First-principles data

| formula | space group | system | theory | result | observed |
|---|---|---|---|---|---|
| bcc Bi | - | - | DFT-PBE | density of states within about 0.2 eV of the Fermi level 0.644 states/eV per atom; mean Fermi velocity 13.73 10⁵ m/s | - |
| Mo4Ru | #139 | 1.5 GPa | DFT-PBE | density of states within about 0.2 eV of the Fermi level 0.853 states/eV per atom | - |
| WTaO4 | #65 | - | DFT-PBE | density of states within about 0.2 eV of the Fermi level 0.439 states/eV per atom | - |
| TaAuLiCl6 | #146 | - | LDA+SOC | density of states within about 0.2 eV of the Fermi level 0.617 states/eV per atom | - |
| GeSiCSn | #160 | +4.5% [1-100]/[11-20] shear strain | DFT-PBEsol | density of states within about 0.2 eV of the Fermi level 0.066 states/eV per atom; energy relative to the unstrained cell 7.781 meV/atom; shear stress 2.967 GPa | - |
| HfV2N3 | I4/mmm | - | DFT-PBE | density of states within about 0.2 eV of the Fermi level 0.606 states/eV per atom | - |
| SnTiS2Se2 | #12 | - | DFT (LDA) | density of states within about 0.2 eV of the Fermi level 0.320 states/eV per atom | - |
| hcp Co | P63/mmc | - | DFT-PBEsol | density of states within about 0.2 eV of the Fermi level 0.855 states/eV per atom; mean Fermi velocity 3.473 10⁵ m/s; spin polarisation near the Fermi level -62.26 %; largest spin moment on one atom 1.580 μB | ordered moment 1.71 μB (powder, for Co) |
| NiPd | #166 | - | DFT-PBEsol | density of states within about 0.2 eV of the Fermi level 1.588 states/eV per atom; mean Fermi velocity 2.947 10⁵ m/s; spin polarisation near the Fermi level -77.63 %; largest spin moment on one atom 0.858 μB; energy relative to the C2/m structure 35.66 meV/atom | - |
| Pb2Si2CGe3 | #38 | - | DFT-PBEsol | density of states within about 0.2 eV of the Fermi level 0.312 states/eV per atom | - |
| W3Ti | #166 | - | DFT-PBE | density of states within about 0.2 eV of the Fermi level 0.863 states/eV per atom; mean Fermi velocity 4.790 10⁵ m/s | - |
| CoMn2 | #69 | - | LDA (VWN) | density of states within about 0.2 eV of the Fermi level 2.041 states/eV per atom; mean Fermi velocity 2.121 10⁵ m/s; spin polarisation near the Fermi level 5.99 %; largest spin moment on one atom 1.441 μB | - |